BeHg3S4 in I-42m, -0.5% biaxial strain in the (001) plane
functional: r2SCAN+D3(BJ)-ATM
cell volume per atom: 22 Å3/atom

diphosphorus trisulfide in P2_1/c
functional: r2SCAN+D3(BJ)
cell volume per atom: 23 Å3/atom

Sr2Cu2Ga in Immm
functional: DFT-r2SCAN
cell volume per atom: 24 Å3/atom

Mg2Pb2SnS5 in R3m, 2 GPa
functional: PET-MAD-S 1.6 (machine-learned potential)
cell volume per atom: 22 Å3/atom

Al4InNAs4 in Imm2
functional: DFT-r2SCAN
cell volume per atom: 21 Å3/atom

Hf2ZrS2Se4 in C2/m, (001)-plane biaxial strain: -3%
functional: r2SCAN+D3(BJ)
cell volume per atom: 23 Å3/atom

scheelite-type zirconium germanate
functional: DFT-PBEsol
cell volume per atom: 10 Å3/atom
experiment: volume 10.41 Å³/atom (diffraction)

ZnPtH6 in R-3
functional: DFT-r2SCAN
cell volume per atom: 9 Å3/atom